DFT results

r²SCAN gives Nb2CoB2 (P4/mbm) a density ρ of 7.81 g/cm³, a formation energy ΔEcp relative to the most competing phases of 17 meV atom⁻¹, a cohesive energy Ec of 6.66 eV per atom and a density of states at the Fermi level of 0.31 per eV per atom.
r²SCAN gives CaNiIn₂ (#63) a bulk modulus of 64 GPa.
GGA-PBEsol gives UNi2Ge2 (I4/mmm) a density ρ of 10.81 g/cm³ and a density of states at the Fermi level of 1.72 per eV per atom.
r2SCAN+U gives CsTi₂F₇ (#123) a formation energy of -3.59 eV per atom.
r²SCAN gives Fe₃Be₈Al (#122) a maximum local magnetic moment of 2.56 μ_B, a volume magnetization μ0M of 0.61 T, an abs((N_↑ − N_↓)/(N_↑ + N_↓)) at EF of 34 % and an energy of the lowest non-ferromagnetic order relative to the ferromagnetic state of 20 meV per magnetic atom.
r²SCAN predicts that La₃SbO₄(OH) (#160) has a volume of 17.8 Å³ per atom.
r2SCAN+rVV10 predicts that tetragonal LaOCl (P4/nmm) has a volume of 19.3 Å³ per atom. When it is measured, the volume is 19.46 Å³/atom (diffraction).
GGA-PBE predicts that Sc3Te (Pm-3m) has a maximum local magnetic moment of 0.43 μ_B, a volume magnetization μ0M of 0.24 T, an abs((N_↑ − N_↓)/(N_↑ + N_↓)) at EF of 6 % and an energy of the lowest non-ferromagnetic order relative to the ferromagnetic state of 11 meV per magnetic atom.
r2SCANh gives KNa₂BN₂ (#139) a computed Eg^dir of 3.52 eV, a density ρ of 2.28 g/cm³ and a formation energy ΔEcp relative to the most competing phases of -37 meV atom⁻¹.
GGA-PBE gives CuH4TeO6 (C2) a maximum local magnetic moment of 0.58 μ_B, a volume magnetization μ0M of 0.00 T and an energy of the lowest non-ferromagnetic order relative to the ferromagnetic state of -32 meV per magnetic atom.
r²SCAN gives Hf5Ir3B (P63/mcm) a formation energy of -0.80 eV per atom.
r2SCAN+U predicts that Na₂Pb₄V₂O₉ (#5) has a formation energy of -1.75 eV per atom.
r²SCAN gives Mn3SiC (R-3m) a magnetic moment of 0.00 Bohr magnetons per atom.
r²SCAN predicts that monoclinic europia has a density ρ of 7.99 g/cm³, a formation energy ΔEcp relative to the most competing phases of 28 meV atom⁻¹ and a cohesive energy Ec of 5.69 eV per atom. Measurements on Eu2O3 (C2/m) find a density of 7.95 g/cm³ (monoclinic, theoretical density) and a cohesive energy of 5.69 eV per atom (monoclinic, atomization enthalpy at 298 K, thermochemical cycle).
r2SCAN+D4 gives AlBr2Cl (P21/c) a volume of 32.0 Å³ per atom.
r²SCAN gives RaSrHf₂O₆ (#65) (NM calculation) a volume of 14.4 Å³ per atom.
r2SCAN+U+rVV10 gives InTiBr₃ (#12) a formation energy of -1.13 eV per atom.
r2SCAN+D4 predicts that GeHCl₃ (#62) (species: HCl) has an average HCl desorption energy for complete release of 0.50 eV per molecule and a theoretical gravimetric HCl release capacity of 20.3 %.
r2SCAN, from the Fermi surface gives Li2PdH2 (I4/mmm) a mean plasma frequency of 3.27 eV.
GGA-PBE gives Y3Au3Sb4 (I-43d) a formation energy of -0.84 eV per atom.
r2SCAN+U predicts that RaBaFeMoO6 (F-43m) has a computed Eg^dir of 0.96 eV.
r²SCAN predicts that ordered Sn₀.₅Ge₀.₂₅Si₀.₂₅ (#122) has a volume of 28.0 Å³ per atom.
r2SCAN+U predicts that RbZrVF7 (Cmcm) has a volume of 15.2 Å³ per atom.
rev-vdW-DF2 predicts that zirconium nitride fluoride (ZrNF) (#156) has a formation energy of -2.33 eV per atom.
r²SCAN predicts that lutetium tantalate (LuTaO₄) (#4) has a magnetic moment of 0.00 Bohr magnetons per atom.
r²SCAN predicts that Lu₃NiCu₂Al₃ (#189) has a formation energy of -0.55 eV per atom.
GGA-PBE gives CaB2O4 (Ama2) (no spin) a computed electronic band gap of 5.50 eV.
r2SCAN+D4 predicts that cubic NO2 (Im-3) has a lattice energy of 45.9 kJ mol⁻¹.
r²SCAN gives CuMo₂Cl₇ (#11) a computed Eg^dir of 1.70 eV.
GGA-PBE predicts that HoTl₃ (#221) has a volume of 27.1 Å³ per atom. In the lab, it shows a volume of 25.40 Å³/atom (diffraction).
r2SCANh predicts that MgBe₂H₆ (#12) has a magnetic moment of 0.00 Bohr magnetons per atom.
PBE+U linear response, Monte Carlo predicts that spinel MnFe2O4 (Fd-3m) (transition: Curie) has a TC from linear-response Jij of 452 K. In experiments on MnFe2O4 (Fd-3m), the Curie temperature is 573 K (spinel, about 80% normal spinel).